BaMgCu2 (space group R3m) | HSE06 hybrid DFT | Debye characteristic temperature from elastic data 180.8 K
Ag2HgSnS2Te2 (space group C2) | GGA-PBEsol | Debye characteristic temperature from elastic data 163.8 K
RbNaCdO2 (space group C2/m) | GGA-PBEsol | Debye characteristic temperature from elastic data 192.9 K
CsLaSeTe (space group R3m) | GGA-PBEsol | Debye characteristic temperature from elastic data 175.0 K
SrMg4SO4 (space group C2/m) | GGA-PBEsol | Debye characteristic temperature from elastic data 429.3 K
In2S2Te (space group Immm) | GGA-PBEsol | Debye characteristic temperature from elastic data 212.3 K
Mg2AsCl (space group P4/mmm) | vdW-DF2 | Debye characteristic temperature from elastic data 354.6 K
Zr2Pd2LiAg (space group Amm2) | HSE06 hybrid DFT | Debye characteristic temperature from elastic data 315.6 K
NaBeAs (space group P4/nmm) | PET-OMat-S+D3(BJ) (machine-learned potential) | Debye characteristic temperature from elastic data 401.8 K
Y2SnS (space group R-3m) | DFT-LDA | Debye characteristic temperature from elastic data 253.7 K
In4Al3P6Bi (space group Cm) | GGA-PBEsol | Debye characteristic temperature from elastic data 311.5 K
VTiCN (space group P2/m) | GGA-PBEsol | Debye characteristic temperature from elastic data 983.5 K
Sn2Pb2S3Se (space group Pmmm) | PET-OMat-S (machine-learned potential) | Debye characteristic temperature from elastic data 217.6 K
ordered In0.75Al0.25Sb0.5As0.5 (space group C2) | SevenNet-0 (machine-learned potential) | Debye characteristic temperature from elastic data 185.1 K
orthorhombic CoSe2 | GGA-PBEsol | Debye characteristic temperature from elastic data 381.7 K [lab value: CoSe2 (Pa-3): Debye temperature 345 K (calorimetric, low-temperature specific heat)]
ordered Na0.5Li0.5CaSb0.5P0.5 (space group Pm) | GGA-PBEsol | Debye characteristic temperature from elastic data 263.2 K
In2Sc3P2N3 (space group C2/m) | PET-OMAD-S (machine-learned potential) | Debye characteristic temperature from elastic data 434.7 K
ordered Cs0.5Rb0.5CaBi (space group P4mm) | BLYP | Debye characteristic temperature from elastic data 123.8 K
In4Ga2P3Bi3 (space group Pmm2) | GGA-PBEsol | Debye characteristic temperature from elastic data 188.5 K
TaRu2Cu (space group I-4m2) | HSE06 hybrid DFT | Debye characteristic temperature from elastic data 381.1 K
ordered Cs0.5K1.5Se (space group P-4m2) | GGA-PBEsol | Debye characteristic temperature from elastic data 145.9 K
Cs2SrSn2S4 (space group C2/m) | PET-MAD-S 1.6 (machine-learned potential) | Debye characteristic temperature from elastic data 152.5 K
B4CO4 (space group I-4) | HISS | Debye characteristic temperature from elastic data 1508 K
ordered Ge0.25Si0.75 (space group P2/m) | PET-OMAD-S (machine-learned potential) | Debye characteristic temperature from elastic data 469.2 K
CuPb2As3 (space group Cc) | MACE-MPA-0 (machine-learned potential) | Debye characteristic temperature from elastic data 148.0 K
Sc3CuO6 (space group P-1) | GGA-PBEsol | Debye characteristic temperature from elastic data 636.9 K
NbNiGe (space group P-62m) | PET-OMat-S (machine-learned potential) | Debye characteristic temperature from elastic data 369.3 K
Ti2CuGe (space group P4/mmm) | GGA-PBEsol | Debye characteristic temperature from elastic data 381.1 K
CaZnGa2 (space group R-3m) | GGA-PBEsol | Debye characteristic temperature from elastic data 306.1 K
LiCuInAlS4 (space group I-4) | GGA-PBEsol | Debye characteristic temperature from elastic data 320.8 K
ZnLi2SiS4 (space group Pmn21) | GGA-PBEsol | Debye characteristic temperature from elastic data 343.4 K
Pt2CdCu (space group P4mm) | GGA-PBEsol | Debye characteristic temperature from elastic data 266.1 K